Computed values

| crystal | symmetry | system | functional | remark | result | experimental value |
|---|---|---|---|---|---|---|
| Ge1 Pt1 Si1 Ti1 | Pmn2_1 | - | DFT-LDA | doubtful: it includes the strain energy of another functional's geometry | ΔEf -0.6 eV atom⁻¹ | - |
| Al1 Sb1 | Cmcm | (100) slab, film 8.2 angstroms in thickness | DFT (r2SCAN) | - | work function 4.5 eV | Al1 Sb1 (zincblende, F-43m): work function 4.86 eV |
| ordered TiS0.5Se1.5 | P3m1 | Te atom occupying a Se lattice site (Te(Se)) (site 2 of 3), site fraction 1/12 | r2SCAN+D3(BJ) | - | substitutional energy 0.8 eV | - |
| ordered Si1.5Ge0.5C | Imm2 | (100) slab, film 8.1 angstroms in thickness | DFT-LDA | - | EA 5.0 eV | - |
| Fe1 Ni1 Si4 | R-3m | - | PET-OMat-S (machine-learned potential) | without LO-TO splitting | highest Γ-point phonon frequency 351 1/cm | - |
| In2 N4 Sc1 Y1 | C2/m | - | DFT (PBE) | - | ΔEf -0.7 eV atom⁻¹ | - |
| Mo1 Si6 W2 | C2/m | (001) slab, film 8.9 angstroms in thickness | DFT (r2SCAN) | - | surface energy 2.9 J/m² | - |
| wurtzite CdS | P63mc | - | Stillinger-Weber (force field) | - | cell volume per atom 25 Å^3/atom | volume 25.12 Å³/atom (diffraction) |
| C1 O4 Si1 | I4_1md | As atom occupying an O lattice site (As(O)) (1-fold site), site fraction 1/16 | DFT (r2SCAN) | - | substitutional energy 7.8 eV | - |
| Al1 Ge1 Sr1 | - | thin (11-20)-oriented layer, approximately 11 Å thick, indexed in the ordered unit cell, with Ga on the outermost Al sites | DFT (PBEsol) | - | average nearest-neighbour interatomic distance 2.767 Å; thickness excluding van der Waals radii 8.962 Å; nearest-neighbour separation between a substitutional atom and the host film 2.503 Å | - |
| antifluorite Mg2Si | - | neutral native Si interstitial (Si(i)), 24 atoms per supercell | DFT (PBEsol) | doubtful: the moment doesn't fit the electron count, so bands are partly filled on this k-mesh | theoretical E_gap (HOMO-LUMO) 0.000 eV | - |
| B1 AlN | - | (110) slab, film 7.2 angstroms in thickness | PET-MAD-S 1.6 (machine-learned potential) | - | surface energy 3.5 J/m² | - |
| Au | Fm-3m | (001) surface, 12.4 Å film | revPBE+D3(BJ) | - | surface energy 2.0 J/m² | Au (fcc, Fm-3m): mean surface energy 1.4 J/m² (solid surface tension) |
| ordered GaP0.25As0.75 | R3m | - | SevenNet-l3i5 (machine-learned potential) | - | cell volume per atom 23 Å^3/atom | - |
| Cd1 Se1 Si1 Te2 | R3m | free-standing 2D crystal, thickness of 2 layers | optB88-vdW | - | theoretical energy gap 0.0 eV | - |
| ordered Mg0.25Cd0.25Zn0.5S | R3m | P atom occupying a S lattice site (P(S)) (next to 1 Mg and 3 Zn), with 6.25% phosphorus | DFT (PBE) | - | cell parameter a 3.961 Å; cell length c 39.50 Å; average distance from the impurity site to the 4 nearest atoms 2.411 Å; relative variation of the volume per atom 0.200 % | - |
| anatase HfO2 | - | (100) slab, film 7.9 angstroms in thickness | PBE0@PBE | - | E_vac − E_VBM 8.3 eV | - |
| Pb1 S2 Sn1 | R-3m | (10-10) slab, film 5.9 angstroms in thickness | DFT (PBE) | doubtful: it includes the strain energy of another functional's geometry | surface energy 0.4 J/m² | - |
| As1 Ga1 Hf1 Ni2 | I4mm | - | DFT (PBE) | - | density of states within about 0.2 eV of the Fermi energy 0.597 states/eV per atom | - |
| Ag1 P2 | P2_1/c | neutral P vacancy defect (Vac(P)) (5-fold site), P-rich limit, 24-atom supercell | PBE+D3 | doubtful: it includes the strain energy of another functional's geometry | energy of formation 1.9 eV | - |
| Al1 Bi3 Ga2 | I-4m2 | - | DFT (PBEsol) | - | min. optical phonon freq. at Γ (imag. as negative) 33.82 1/cm | - |
| TaRu3 | Pm-3m | V substituting for Ta, 1 in 8 | DFT (r2SCAN) | - | substitutional energy 0.5 eV | - |
| Zr2SnPtS8 | C2/m | sheet, 1 layer | DFT-LDA | - | E_vac − E_VBM 6.5 eV | - |
| Al1 O3 Sc1 | R3c | - | DFT-LDA | - | theoretical energy gap 4.7 eV | - |